{"formula": "rhombohedral LiIrPb2O6", "sg": "R3", "xc": "HSE12s", "density of states N(E) averaged over approximately EF ± 0.4 eV [states/eV per atom]": 0.298}
{"formula": "cubic KSbO3", "sg": "Fd-3m", "case": "As atom occupying a Sb lattice site, 1/8 substitution", "xc": "LDA+U", "computed maximum gap around the Fermi energy [eV]": 0.802, "computed HOMO-LUMO gap [eV]": 0.802}
{"formula": "tetragonal CoPd6Sb", "sg": "P4/mmm", "xc": "r2SCAN", "computed bandgap energy [eV]": 0.0}
{"formula": "AuCNS", "sg": "C2/c", "xc": "HSE06", "ΔEf [eV per atom]": 0.3}
{"formula": "hexagonal Hf5In3", "sg": "P63/mcm", "case": "neutral vacancy on the In sublattice, in the indium-rich limit, using a cell of 32 atoms", "xc": "TM", "remark": "doubtful: it includes the strain energy of another functional's geometry", "energy of formation [eV]": 3.3}
{"formula": "CdZn5Se4Te2", "sg": "Cm", "case": "Hg substituting for Zn (site 5 of 5), 1 in 15", "xc": "r2SCAN", "cell length a [Å]": 15.54, "unit cell dimension b [Å]": 4.169, "length of lattice vector c [Å]": 9.974, "average nearest-neighbor distance at the 4-coordinate dopant site [Å]": 2.696, "ΔV/V (per-atom volumes) [%]": 1.382}
{"formula": "trigonal PbVAsO6", "sg": "P312", "case": "neutral vacancy on the O sublattice, 27-atom supercell", "xc": "r²SCANh", "remark": "doubtful", "computed maximum gap around the Fermi energy [eV]": 1.376}
{"formula": "orthorhombic Sc4Cu3Ag3", "sg": "Amm2", "xc": "AM05", "computed bandgap energy [eV]": 0.0}
{"formula": "orthorhombic AgSbSe", "sg": "Pnma", "xc": "PBEsol", "remark": "without LO-TO splitting", "maximum zone-center phonon frequency (no LO-TO splitting) [cm^-1]": 222}
{"formula": "rhombohedral Sc8As3SeS4", "sg": "R-3m", "case": "Sn atom occupying an As lattice site, 1/6 substitution", "xc": "r²SCAN+SOC", "remark": "doubtful: it includes the strain energy of another functional's geometry", "ΔE_sub [eV]": 2.5}
{"formula": "orthorhombic YVO3", "sg": "Pnma", "xc": "HSE06", "computed bandgap energy [eV]": 2.4, "experiment": "band gap = 1.5 eV (orthorhombic perovskite, G-type spin and C-type orbital order, single crystal, 10 K, reflectivity with Kramers-Kronig analysis)"}
{"formula": "rhombohedral In5Te2SeS2", "sg": "R-3m", "xc": "rev-vdW-DF2", "remark": "doubtful", "density of states N(E) averaged over approximately EF ± 0.2 eV [states/eV per atom]": 0.381}
{"formula": "monoclinic CuNb2Se6", "sg": "C2/m", "case": "isolated sheet, 2-layer", "xc": "r²SCAN+D3(BJ)-ATM", "electron work function [eV]": 5.2}
{"formula": "tetragonal Y5Sc3", "sg": "P4mm", "case": "neutral Sc self-interstitial, 32-atom supercell", "xc": "TASK", "density of states N(E) averaged over approximately EF ± 0.4 eV [states/eV per atom]": 1.407}
{"formula": "orthorhombic PbO2", "sg": "Pnnm", "case": "F atom occupying an O lattice site, 1/16 substitution", "xc": "HSE06", "computed HOMO-LUMO gap [eV]": 0.000}
{"formula": "tetragonal YNi2Al2(100) surface", "sg": "I4/mmm", "case": "d_slab = 8.1 Å", "xc": "optPBE-vdW", "remark": "doubtful: it includes the strain energy of another functional's geometry", "surface energy σ [J/m^2]": 1.5}